We ran DFT-PBE on Zn<sub>4</sub>TeSeO<sub>2</sub> (#111) (remark: doubtful: the cell and its end members may not have kept one structure) and found that its Zn<sub>4</sub>TeSe<sub>3</sub>–Zn<sub>4</sub>TeO<sub>3</sub> mixing energy (P-43m endmembers as reference) is 61.92 meV/atom.
When the (110) surface of Mg2SO (P4/mmm) (9.7 Å film) is calculated with PBE0@PBE, the ionization potential (IP) is 7.0 eV.
When BST 50/50 (#44) is calculated with DFT-PBE, the V/N is 13 A^3/atom.
When the (11-20) surface of MgInAlO4 (R3m) (4.9 Å film) is calculated with DFT-PBEsol, the ionization potential (IP) is 5.6 eV.
When V substituting for W (site 2 of 2) in W3MoSe8 (Imm2) (1 in 6) is calculated with DFT-PBE (remark: doubtful: the moment doesn't fit the electron count, so bands are partly filled on this k-mesh), the total magnetization of the cell is 0.652 μB and the maximum spin magnetic moment on a single atom is 0.508 μB.
We ran PET-OMat-S+D3(BJ) (machine-learned potential) on an atomically thin sheet of BiSbTe<sub>3</sub> (#10) (1 layer) and found that its E<sub>f</sub> is -0.1 eV atom⁻¹.
When an atomically thin sheet of beta-gallium monoselenide (4 layers) is calculated with r2SCAN+D3(BJ), the electron affinity is 3.9 eV. Experimentally, GaSe (phase not stated) has an electron affinity of 3.35 eV.
When 4H-carborundum is calculated with PET-OMAD-S+D3(BJ) (machine-learned potential), the E<sub>f</sub> is -0.3 eV atom⁻¹. Experimentally, it has a formation enthalpy of -66.6 kJ/mol, or -0.345 eV/atom (4H).
We ran DFT-PBEsol on a MnFePdNi(110) slab (#99) (7.6 Å film) and found that its net spin moment is 1.9 Bohr magnetons per atom.
When a MgZnF<sub>4</sub>(100) slab (#113) (7.1 Å film) is calculated with HSE06@PBE, the calculated minimum direct energy gap is 6.934 eV.
When the (100) surface of TiGaSb (Fdd2) (3.9 Å film) is calculated with DFT-PBEsol, the electron work function is 4.5 eV.
We ran DFT-r2SCAN on a neutral Ta monovacancy (v<sub>Ta</sub>) in C15 Laves phase TaV<sub>2</sub> (24-atom cell) and found that its mean outward relaxation of the nearest neighbours around the defect is 0.051 Å and its greatest distance moved by any host atom is 0.082 Å.
When Ti<sub>3</sub>GeO<sub>8</sub> (#12) is calculated with MACE-MPA-0 (machine-learned potential), the E<sub>f</sub> is -2.8 eV atom⁻¹.
We ran DFT-PBE on a neutral Ta monovacancy (V<sub>Ta</sub>) (site 1 of 4) in Ta<sub>4</sub>C<sub>3</sub> (#160) (28-atom cell) and found that its DOS near E<sub>F</sub> (about ±0.4 eV) is 0.362 states/eV per atom.
We ran DFT-r2SCAN on a neutral Cl monovacancy (V<sub>Cl</sub>) in KO<sub>3</sub>Cl phase II (#160) (45-atom cell, from the pure elements) and found that its formation energy is 1.5 eV.
We ran DFT-PBE on Mn<sub>2</sub>Co<sub>2</sub>AlIn<sub>3</sub> (#69) and found that its V/N is 16 A^3/atom.
When the (010) surface of hydrophilite (calcium dichloride) (9.7 Å film) is calculated with DFT-PBEsol (remark: doubtful: it includes the strain energy of another functional's geometry), the surface energy is 0.3 J m-2.
When a neutral N monovacancy (V<sub>N</sub>) (site 2 of 4) in trigermanium tetranitride (#159) (28-atom cell, Ge-rich) is calculated with r2SCAN+rVV10 (remark: doubtful: it includes the strain energy of another functional's geometry), the formation energy is 3.0 eV.
We ran SCC-DFTB (tight binding) on the neutral vacancy (V<sub>Si</sub>) (site 2 of 3) in open-framework elemental silicon (Si24) (36-atom cell, from the pure elements) (remark: doubtful) and found that its formation energy is 4.6 eV.
When a neutral O monovacancy (V<sub>O</sub>) (next to 2 Hf and 1 Nb) in TiHf<sub>2</sub>NbO<sub>8</sub> (#47) (36-atom cell) is calculated with DFT (LDA), the mean outward relaxation of the nearest neighbours around the defect is -0.088 Å and the greatest distance moved by any host atom is 0.264 Å.
We ran PBE+D4 on a HgZnO<sub>2</sub>(110) slab (#65) (12.2 Å film) and found that its calculated VBM–CBM gap is 0.0 eV.
When WSSe (#8) is calculated with HSE06@PBE, the calculated minimum direct energy gap is 1.902 eV. Experiment gives WSSe (alloy, P63/mmc) an optical gap of 1.77 eV (1 layer, micro-photoluminescence peak).
When In<sub>5</sub>Al<sub>3</sub>AsPSb<sub>6</sub> (#6) is calculated with DFT-r2SCAN (remark: doubtful: it includes the strain energy of another functional's geometry), the In<sub>5</sub>Al<sub>3</sub>As<sub>2</sub>Sb<sub>6</sub>–In<sub>5</sub>Al<sub>3</sub>P<sub>2</sub>Sb<sub>6</sub> mixing energy (Pm endmembers as reference) is 1.776 meV/atom.
When a neutral C monovacancy (V<sub>C</sub>) (next to 1 Si) in Pt<sub>2</sub>Si<sub>3</sub>C<sub>3</sub>Sn<sub>2</sub> (#156) (40-atom cell) is calculated with r2SCAN+SOC, the DOS near E<sub>F</sub> (about ±0.4 eV) is 0.196 states/eV per atom.